| compound | symmetry | case | measured | theory | remark | result |
|---|---|---|---|---|---|---|
| monoclinic TiHfTe | C2/m | - | - | r2SCAN+rVV10 | - | total magnetic moment per atom 0.00 Bohr magnetons per atom |
| RbSrCl3 | I4mm | - | - | r2SCAN+rVV10 | - | total magnetic moment per atom 0.00 Bohr magnetons per atom |
| RbBaTa2S6 | P-3m1 | - | - | r2SCAN | - | formation energy -1.56 eV atom⁻¹ |
| Na4Ni2Mn3O10 | C2 | - | - | PBE | - | V/N 10.7 Å³/atom |
| Th2N2Se | P-3m1 | - | - | HSE06 | - | total magnetic moment per atom 0.00 Bohr magnetons per atom |
| B4 magnesium selenide | - | - | MgSe (zincblende, F-43m): band gap 4.0 eV | HSE06 | - | calculated E$_g$ (direct) 3.69 eV |
| monoclinic MnMgSi$_2$O$_6$ | C2/c | - | - | r2SCAN+U | - | bulk modulus B$_0$ 105 GPa |
| orthorhombic Bi$_2$MgCaCs$_2$ | Ibam | - | - | r2SCAN+rVV10 | - | calculated E$_{gap}$ 1.31 eV |
| monoclinic AuLi$_3$Na$_2$S$_3$ | C2/m | - | - | r2SCAN | - | formation energy -1.20 eV atom⁻¹ |
| UAl3C3 | P63/mmc | - | - | r2SCAN | the magnetic order is undecided | total magnetic moment per atom 0.00 Bohr magnetons per atom |
| tetragonal Pt$_2$CeSi$_2$ | P4/nmm | - | - | r2SCAN | - | highest magnetic moment on any atom 0.86 μB; saturation magnetisation μ_0M_s 0.00 T; absolute DOS spin polarization at E$_F$ 0.0 %; energy advantage of parallel spin alignment over the best alternative arrangement -17 meV per magnetic atom |
| tetragonal ZnCuScLu | P4/nmm | - | - | PBEsol | - | total magnetic moment per atom 0.00 Bohr magnetons per atom |
| PdBi2 | I4/mmm | - | - | r2SCAN | - | formation energy -0.15 eV atom⁻¹ |
| hexagonal PtRbCs | P6$_3$/mmc | - | - | PBE | - | V/N 38.2 Å³/atom |
| AgAuIn2Te4 | P21 | - | - | r2SCAN+rVV10 | - | total magnetic moment per atom 0.00 Bohr magnetons per atom |
| cubic rubidium hexafluoroantimonate | Fm$\bar{3}$m | - | - | r2SCAN | - | formation energy -2.76 eV atom⁻¹ |
| Cs3HgCl5 | P2221 | - | - | r2SCAN+rVV10 | - | calculated E$_{gap}$ 2.99 eV |
| cubic thallium monotelluride | Fm$\bar{3}$m | - | TlTe (I4/mcm): formation enthalpy -45 kJ/mol (at 298 K, by electromotive force measurements) | r2SCAN+rVV10 | - | formation energy -0.22 eV atom⁻¹ |
| hexagonal AgRbC$_2$ | P$\bar{6}$m2 | start: r²SCAN | - | G0W0 from r2SCAN | - | G0W0-corrected r2SCAN minimum direct band gap 5.21 eV; E$_g$,dir − E$_g$ (G0W0 on r2SCAN) 0.04 eV |
| rhombohedral MnNaBr$_3$ | R3c | - | - | r2SCAN+U+rVV10 | - | V/N 26.8 Å³/atom |
| tetragonal cadmium indium sulfide | I$\bar{4}$ | - | - | r2SCAN+rVV10 | - | first-step O$_2$ uptake by mass 54.4 % |
| hexagonal Pd$_5$La | P6/mmm | - | - | PBE | - | mass per unit volume 9.84 g/cm3; formation energy ΔE$_{cp}$ relative to the most competing phases -34 meV atom⁻¹; crystal binding energy relative to isolated atoms 4.37 eV atom⁻¹; D(E$_F$) 1.05 per eV per atom |
| monoclinic Fe$_3$LiO$_5$ | P2$_1$ | - | - | PBE | - | formation energy -1.41 eV atom⁻¹ |
| matlockite-type EuIF | - | - | - | r2SCAN | - | mass per unit volume 6.06 g/cm3; formation energy ΔE$_{cp}$ relative to the most competing phases -60 meV atom⁻¹; crystal binding energy relative to isolated atoms 4.48 eV atom⁻¹ |